First-principles data

When ordered Sn0.2Si0.8 (space group Cm, monoclinic) (-0.5% biaxial strain in the (010) plane) is calculated with HSE06@PBE (remark: doubtful: the k-points may have missed a band edge, or a crossing of bands), the calculated band gap is 0.8 eV.
We ran DFT-HSE06 on TaTiO4 (space group Cmmm, orthorhombic) and found that its calculated band gap is 0.0 eV.
When ordered AlP0.5Sb0.5 (space group P3m1, trigonal) (-0.5% uniaxial strain along [11-20]) is calculated with GW (G0W0 from PBE), the calculated band gap is 1.0 eV.
When a two-dimensional structure of WSeTe is calculated with DFT-r2SCAN, the calculated band gap is 1.6 eV.
We ran PW91 on AlYSe3 (space group P63/mmc, hexagonal) and found that its calculated band gap is 0.1 eV.
When TiWSi2 (space group Imm2, orthorhombic) (-0.5% uniaxial strain along [001]) is calculated with DFT-PBEsol, the calculated band gap is 0.0 eV.
When LiGaAsCl (space group I212121) (+1% biaxial strain in the (010) plane) is calculated with HSE06@PBE, the calculated band gap is 1.9 eV.
When ordered CdTe0.5Se0.5 (space group P4mm, tetragonal) is calculated with rVV10, the calculated band gap is 0.0 eV.
We ran DFT-PBEsol on In4Se3 (space group Pnnm, orthorhombic) (+3.6% biaxial strain in the (001) plane, other dimensions held) (remark: doubtful: the gap is so narrow that the bands may be crossed or inverted) and found that its calculated band gap is 0.1 eV. As measured, unstrained In4Se3 (Pnnm) has a band gap of 0.65 eV (approximate).
When NaO (space group Immm) (-3.6% biaxial strain in the (010) plane) is calculated with r2SCAN+D3(BJ), the calculated band gap is 2.5 eV.
When alpha-quartz SiO2 (space group P3221, trigonal) is calculated with revPBE, the calculated band gap is 5.9 eV. In the lab, it shows a band gap of 8.9 eV (α-quartz).
We ran DFT (LDA) on ZnLiH2 (space group P4/mmm, tetragonal) (on the lattice of AgZnH2) and found that its calculated band gap is 0.0 eV.
When NbCrCN (space group R3m, rhombohedral) (on the lattice of TiNbCN) is calculated with DFT-PBEsol, the calculated band gap is 0.0 eV.
We ran DFT-r2SCAN on AlB5N3P3 (space group Cm, monoclinic) and found that its calculated band gap is 0.7 eV.
When InNaI2O6 (space group Pc, monoclinic) is calculated with DFT-HSE06 (remark: doubtful: the cell's symmetry or starting geometry may have kept it from a lower structure), the calculated band gap is 1.8 eV.
We ran PBE0 on monoclinic ZrO2 and found that its calculated band gap is 6.0 eV. As measured, it has a band gap of 5.5 eV.